First-principles data

Pt2SnVSe6 (Pnnm); r2SCAN+rVV10 (remark: the magnetic order is undecided); largest atomic magnetic moment 2.08 μ_B; volume magnetization μ0M 0.04 T; absolute spin polarisation at the Fermi level 32 %; magnetic energy difference ΔE = E_other − EFM (lowest-energy other order) -18 meV per magnetic atom
Ag2Cu3O6 (C2/m); DFT (r2SCAN) (remark: the magnetic order is undecided); largest atomic magnetic moment 0.18 μ_B; volume magnetization μ0M 0.08 T; absolute spin polarisation at the Fermi level 40 %; magnetic energy difference ΔE = E_other − EFM (lowest-energy other order) 0.0 meV per magnetic atom
LaMnB (P4/nmm); r2SCAN+rVV10 (remark: the magnetic order is undecided); largest atomic magnetic moment 2.22 μ_B; volume magnetization μ0M 0.49 T; absolute spin polarisation at the Fermi level 12 %; magnetic energy difference ΔE = E_other − EFM (lowest-energy other order) -1 meV per magnetic atom
IrVO3 (Pm); r2SCAN+U (remark: the magnetic order is undecided); largest atomic magnetic moment 0.88 μ_B; volume magnetization μ0M 0.23 T; absolute spin polarisation at the Fermi level 5 %; magnetic energy difference ΔE = E_other − EFM (lowest-energy other order) 0.0 meV per magnetic atom
CoGa2VTe6 (P3m1); r2SCAN+rVV10 (remark: the magnetic order is undecided); largest atomic magnetic moment 2.36 μ_B; volume magnetization μ0M 0.04 T; absolute spin polarisation at the Fermi level 34 %
Mn2HfAl (Fm-3m); DFT (r2SCAN); largest atomic magnetic moment 3.16 μ_B; volume magnetization μ0M 1.01 T; absolute spin polarisation at the Fermi level 39 %; magnetic energy difference ΔE = E_other − EFM (lowest-energy other order) 34 meV per magnetic atom
SrCuAsF7 (Pc); DFT (r2SCAN); largest atomic magnetic moment 0.73 μ_B; volume magnetization μ0M 0.00 T; magnetic energy difference ΔE = E_other − EFM (lowest-energy other order) -12 meV per magnetic atom
InVTe3 (P21/m); r2SCAN+rVV10 (remark: the magnetic order is undecided); largest atomic magnetic moment 2.19 μ_B; volume magnetization μ0M 0.15 T; absolute spin polarisation at the Fermi level 95 %; magnetic energy difference ΔE = E_other − EFM (lowest-energy other order) 0.0 meV per magnetic atom
Co5Pt (R32); DFT (r2SCAN); largest atomic magnetic moment 2.00 μ_B; volume magnetization μ0M 1.60 T; absolute spin polarisation at the Fermi level 63 %; magnetic energy difference ΔE = E_other − EFM (lowest-energy other order) 155 meV per magnetic atom
HfTi2O5 (Cmc21); r2SCAN+U; largest atomic magnetic moment 0.70 μ_B; volume magnetization μ0M 0.00 T; magnetic energy difference ΔE = E_other − EFM (lowest-energy other order) -4 meV per magnetic atom
TbRuO4 (P21/c); DFT (r2SCAN) (remark: 4f moments left out); largest atomic magnetic moment 1.37 μ_B; volume magnetization μ0M 0.00 T; magnetic energy difference ΔE = E_other − EFM (lowest-energy other order) -147 meV per magnetic atom
Ba5CAs2 (I41/a); DFT (r2SCAN) (remark: the magnetic order is undecided); largest atomic magnetic moment 0.05 μ_B; volume magnetization μ0M 0.06 T; absolute spin polarisation at the Fermi level 61 %
ZrMn2Pd3 (P-3m1); DFT (r2SCAN); largest atomic magnetic moment 4.21 μ_B; volume magnetization μ0M 0.35 T; absolute spin polarisation at the Fermi level 71 %; magnetic energy difference ΔE = E_other − EFM (lowest-energy other order) -126 meV per magnetic atom
NbFe2Au7 (P4/nmm); DFT (r2SCAN) (remark: the magnetic order is undecided); largest atomic magnetic moment 3.10 μ_B; volume magnetization μ0M 0.39 T; absolute spin polarisation at the Fermi level 19 %; magnetic energy difference ΔE = E_other − EFM (lowest-energy other order) 0.0 meV per magnetic atom
cupric oxide (P42/m); r2SCAN+U; largest atomic magnetic moment 0.66 μ_B; volume magnetization μ0M 0.00 T; magnetic energy difference ΔE = E_other − EFM (lowest-energy other order) -34.4 meV per magnetic atom [measured: CuO (C2/c): ordered moment = 0.64 μB (for Cu)]
Cr2SnTe5 (P21/m); HSE06+D3 (remark: the magnetic order is undecided); largest atomic magnetic moment 3.39 μ_B; volume magnetization μ0M 0.01 T; magnetic energy difference ΔE = E_other − EFM (lowest-energy other order) -1 meV per magnetic atom
Mg3MnScN4 (P2/m); DFT (r2SCAN); largest atomic magnetic moment 2.91 μ_B; volume magnetization μ0M 0.00 T; absolute spin polarisation at the Fermi level 0.00 %; magnetic energy difference ΔE = E_other − EFM (lowest-energy other order) -170 meV per magnetic atom
LiNb2O4 (Pnnm); DFT (r2SCAN) (remark: the magnetic order is undecided); largest atomic magnetic moment 0.04 μ_B; volume magnetization μ0M 0.03 T; absolute spin polarisation at the Fermi level 45 %
Cu2CoSbO5 (Cm); r2SCAN+U+rVV10; largest atomic magnetic moment 2.63 μ_B; volume magnetization μ0M 0.03 T; absolute spin polarisation at the Fermi level 20 %; magnetic energy difference ΔE = E_other − EFM (lowest-energy other order) -16 meV per magnetic atom
NiAuO2(NO3) (Pbca); r2SCAN+rVV10; largest atomic magnetic moment 1.61 μ_B; volume magnetization μ0M 0.00 T; magnetic energy difference ΔE = E_other − EFM (lowest-energy other order) -14 meV per magnetic atom
Rb4CaCr3Cl12 (R-3); r2SCAN+rVV10; largest atomic magnetic moment 3.44 μ_B; volume magnetization μ0M 0.27 T; magnetic energy difference ΔE = E_other − EFM (lowest-energy other order) 31 meV per magnetic atom
Mn3Ni2Be20Al5 (Imm2); DFT (r2SCAN); largest atomic magnetic moment 2.57 μ_B; volume magnetization μ0M 0.00 T; absolute spin polarisation at the Fermi level 0.00 %; magnetic energy difference ΔE = E_other − EFM (lowest-energy other order) -65 meV per magnetic atom
Hg2MnF6 (C2/c); r2SCAN+U+rVV10; largest atomic magnetic moment 3.25 μ_B; volume magnetization μ0M 0.00 T; magnetic energy difference ΔE = E_other − EFM (lowest-energy other order) -10 meV per magnetic atom
Ba6Ni3O10 (Immm); DFT (r2SCAN) (remark: the magnetic order is undecided); largest atomic magnetic moment 1.14 μ_B; volume magnetization μ0M 0.09 T; absolute spin polarisation at the Fermi level 81 %; magnetic energy difference ΔE = E_other − EFM (lowest-energy other order) 1 meV per magnetic atom
Ag7Mg7Fe3AlO3F27 (P3); r2SCAN+U (remark: the magnetic order is undecided); largest atomic magnetic moment 3.86 μ_B; volume magnetization μ0M 0.10 T; magnetic energy difference ΔE = E_other − EFM (lowest-energy other order) -222 meV per magnetic atom
SrCuScF6 (P4mm); DFT (r2SCAN) (remark: the magnetic order is undecided); largest atomic magnetic moment 0.79 μ_B; volume magnetization μ0M 0.03 T; absolute spin polarisation at the Fermi level 77 %; magnetic energy difference ΔE = E_other − EFM (lowest-energy other order) 0.0 meV per magnetic atom
TiTaFe4Sn2 (P4/mmm); DFT (r2SCAN); largest atomic magnetic moment 2.04 μ_B; volume magnetization μ0M 0.00 T; absolute spin polarisation at the Fermi level 0.00 %
LaV2Cu2 (I4/mmm); DFT (r2SCAN); largest atomic magnetic moment 1.91 μ_B; volume magnetization μ0M 0.00 T; absolute spin polarisation at the Fermi level 0.00 %; magnetic energy difference ΔE = E_other − EFM (lowest-energy other order) -183 meV per magnetic atom
Ni3GeS5 (Pmn21); r2SCAN+rVV10; largest atomic magnetic moment 1.37 μ_B; volume magnetization μ0M 0.00 T; absolute spin polarisation at the Fermi level 0.00 %
MnSi2 (Cmcm); DFT (r2SCAN); largest atomic magnetic moment 1.66 μ_B; volume magnetization μ0M 0.00 T; absolute spin polarisation at the Fermi level 0.00 %; magnetic energy difference ΔE = E_other − EFM (lowest-energy other order) -34.9 meV per magnetic atom
TiTaF7 (I4/mmm); r2SCAN+U+rVV10; largest atomic magnetic moment 0.72 μ_B; volume magnetization μ0M 0.00 T; magnetic energy difference ΔE = E_other − EFM (lowest-energy other order) -1.2 meV per magnetic atom
Y2MnMoO6 (P21/c); r2SCAN+U; largest atomic magnetic moment 4.18 μ_B; volume magnetization μ0M 0.29 T; magnetic energy difference ΔE = E_other − EFM (lowest-energy other order) -20 meV per magnetic atom